When orthorhombic Co3LiO4 (space group Cmmm) is calculated with r2SCAN+U, the magnetization is 0.63 T and the min(E_non-FM) − E_FM is -49 meV per magnetic atom.

When Cu2Ga2Se3S (space group C2) is calculated with the Wannier-Mott model (on r2SCAN's masses and permittivity), the exciton radius in the hydrogenic Wannier-Mott model is 60.9 Å and the exciton binding energy E_b (Wannier–Mott model) is 0.013 eV.

When RaZn2 (space group P6/mmm) is calculated with r²SCAN, the magnetization M is 0.00 μ_B/atom.

We ran r²SCAN on CsAgBr2 (space group Cmcm) and found that its ρ_calc is 4.83 g/cm³ and its energy relative to competing phases is -1 meV atom⁻¹.

When tetragonal GaLaSb2 (space group I-42d) is calculated with r²SCAN, the magnetization M is 0.00 μ_B/atom.

When orthorhombic NbRu3Y2 (space group Cmmm) is calculated with r²SCAN, the formation enthalpy is -0.36 eV atom⁻¹.

We ran r2SCAN, of the electrons alone, at long wavelengths on rhombohedral BaO3Sb (space group R-3) and found that its index of refraction (n) is 2.444 and its birefringence δ is 0.017.

When monoclinic TaTe3 (space group P21/m) (wavelength: 633, thickness: 10) is calculated with r2SCAN, for the best-conducting or the mean polarisation, the energy ħω_pl of the lowest plasma resonance (highest-conductivity or mean polarisation) is 18.39 eV.

We ran r²SCAN on Heusler Ni2ScSn and found that its formation enthalpy is -0.53 eV atom⁻¹.

When tetragonal Au2LiSb2Sc (space group P-4m2) is calculated with r2SCAN+rVV10, the magnetization M is 0.00 μ_B/atom.

When orthorhombic Hf2O5Sn (space group Amm2) is calculated with HSE, the calculated band gap is 3.05 eV.

When trigonal CuLiP2Th (space group P3m1) is calculated with r²SCAN, the energy relative to competing phases is 30 meV atom⁻¹.

When hexagonal Fe3Si (triiron silicide) (space group P63/mmc) is calculated with r²SCAN, the maximum atomic magnetic moment μ_max is 2.51 μB, the magnetization is 1.82 T, the absolute value of the spin polarization at E_F is 17 % and the min(E_non-FM) − E_FM is 51 meV per magnetic atom. Experimentally, Fe3Si (DO3 ordered, Fm-3m) has an ordered moment of 1.35 μB (for Fe, polarized neutron diffraction). Experimentally, Fe3Si (Fm-3m) has a saturation magnetisation of 1.24 T.

We ran G0W0@r2SCAN on rhombohedral CsGeCl3 (space group R3m) and found that its calculated minimum direct gap minus fundamental gap from G0W0, excluding exciton binding is 0.00 eV.

We ran r²SCAN on orthorhombic Mg3As2 (magnesium arsenide) (space group Pbcn) and found that its pressure derivative of the average refractive index (dn/dP) is -7.80 10⁻³ per GPa, its maximum stress-optic constant C is 17.51 per TPa, its maximum acousto-optic figure of merit M_2 for longitudinal waves is 6.61 10⁻¹⁵ s³/kg and its Brillouin figure (n⁷p²/ρv)_max is 232 10⁻⁹ m² s/kg.

We ran DD-RSH-CAM with spin-orbit coupling on orthorhombic BiCl2STl (space group Pnma) and found that its calculated band gap is 2.45 eV.